{"compound": "orthorhombic Mo₂ReS₈Ti", "space_group": "Imm2, no. 44", "system": "uniaxially strained by +1% along [100], zero transverse strain", "method": "vdW-DF-C09", "average DOS within approximately ±0.4 eV of the Fermi level [states/eV per atom]": 0.186, "E(ε) − E(0) [meV per atom]": 1.141, "longitudinal stress in uniaxial tension (+) or compression (−) [GPa]": 2.119}
{"compound": "monoclinic AlGa₃Sb₄", "space_group": "Cm, no. 8", "system": "46% unlike-species pairs, Cm ordering", "method": "PET-OMat-S (machine-learned potential)", "mean atomic volume [Å^3/atom]": 30.1}
{"compound": "MnFeSe2", "space_group": "P-3m1", "system": "-0.8% uniaxial strain along [0001]", "method": "optB88-vdW", "remark": "doubtful", "average DOS within approximately ±0.2 eV of the Fermi level [states/eV per atom]": 0.422, "DOS spin polarization near EF [%]": 27.87}
{"compound": "hexagonal Mn₃Pt", "space_group": "P6₃/mmc, no. 194", "system": "ε_[11̄00] = +1.5%, uniaxial", "method": "PET-OMat-S (machine-learned potential)", "mean atomic volume [Å^3/atom]": 12.1, "lab value": "unstrained Mn3Pt (Pm-3m): volume 14.08 Å³/atom (diffraction)"}